DFT results

## monoclinic indium(II) selenide
r2SCAN results
computed Kane energy of the transition across the least direct gap: 2.86 eV
computed height of the onset of absorption above the band gap: 0.40 eV

## NaBaLaCl6 in #143
r2SCAN results
computed least direct gap: 4.34 eV

## Li5Al3Si2P2 in #115
DD-r2SCANH results
excess of the least direct gap over the band gap by DD-r2SCANH: 0.00 eV

## ScZrInN in #164
r2SCAN results
computed band gap: 0.00 eV

## LiGaH4 (lithium tetrahydridogallate) in #82
r2SCAN+rVV10 results
volume: 13.3 Å³ per atom

## ordered Hf0.5Zr0.5OSe in #146
r2SCAN with independent particles and HSE06's gap results
spread of the onset of absorption between polarisations: 0.01 eV

## Ti2TaMo4 in #166
r2SCAN results
width of the hyperbolic range of photon energy: 0.00 eV
chroma C*: 4
lightness L*: 82
redness a*: 1
yellowness b*: 4
least plasma energy over polarisations: 4.99 eV

## Re2C in #194
r2SCAN+rVV10 results
density: 18.59 g/cm³
energy above competing phases: -37 meV/atom
cohesive energy: 8.01 eV/atom
states at Fermi level: 0.24 per eV per atom

## MAX-phase chromium aluminium carbide
r2SCAN results
bulk modulus: 167 GPa
measured: bulk modulus 166 GPa (anvil cell compression)

## Sr3Sc2O5I2 in Cmcm
r2SCAN+rVV10 results
computed least direct gap: 4.41 eV

## LuTh2Si6 in #191
r2SCAN results
highest vibration at Γ, without the longitudinal shift: 439 cm⁻¹
lowest optical vibration: 63 cm⁻¹
frequency of Lu in step with its own copies: 78 cm⁻¹

## BaSn3S4 in #160
r2SCAN+rVV10 results
mean mass of the heavier carrier: 0.45 mₑ

## SrPtH4 in Immm
PBEsol results
change of the mean refractive index with pressure: 25.31 10⁻³ per GPa
largest stress-optic coefficient: 43.25 per TPa
largest acousto-optic figure of merit for longitudinal sound: 112.92 10⁻¹⁵ s³/kg

## AgBiTi2O6 in #146
HSE06 results
remark: without LO-TO splitting
highest zone-center phonon frequency: 828 cm⁻¹

## LiMnAs in R-3m
r2SCAN results
volume: 18.3 Å³ per atom
measured: LiMnAs (P4/nmm): volume 18.72 Å³/atom (diffraction)

## PbTeF6 in #43
HSE06 results
computed least direct gap: 6.42 eV
computed band gap with spin-orbit coupling: 6.00 eV

## Pb2SeBr2 in P-3m1, carriers: electrons
PBEsol, with the gap widened to HSE06's results
electronic permittivity with the gap widened to HSE06's: 6.8
static permittivity with the gap widened to HSE06's: 38.8

## HfO2 (hafnium dioxide) in #62
HSE06 results
computed least direct gap: 5.77 eV
measured: HfO2 (monoclinic, P21/c): smallest direct gap 5.61 eV (powder, 300 K, diffuse reflectance)

## Sr2Zn3 in #63, wavelength: 555, thickness: 10
PBEsol results
yellowness b*: 10
chroma C*: 10
share of sunlight that a flat surface absorbs: 29 %
transmittance of daylight through a film 10 nm thick: 48 %
width of the hyperbolic range of photon energy: 0.00 eV
contrast of the reflectance between polarisations at 555 nm: 34 points

## LiSn in #10
r2SCAN, for the best-conducting or the mean polarisation results
energy of the lowest plasmon for the best-conducting or the mean polarisation: 13.18 eV

## Ir2Pt3Al2P in #111
PBE results
spin polarisation of the current, negative for the minority spin: 0.0 %

## tetragonal chromium monoboride in #141
r2SCAN results
volume: 8.2 Å³ per atom
measured: CrB (Cmcm): volume 8.55 Å³/atom (diffraction)

## CaNi2Si in #194
r2SCAN results
resistivity at 300 K of a square wire 8 nm wide in r2SCAN: 15.0 μΩ cm

## CaPb2P2 in #194
r2SCAN+rVV10 results
lowest optical vibration at Γ: -12 cm⁻¹
highest vibration at Γ, with the longitudinal shift: 315 cm⁻¹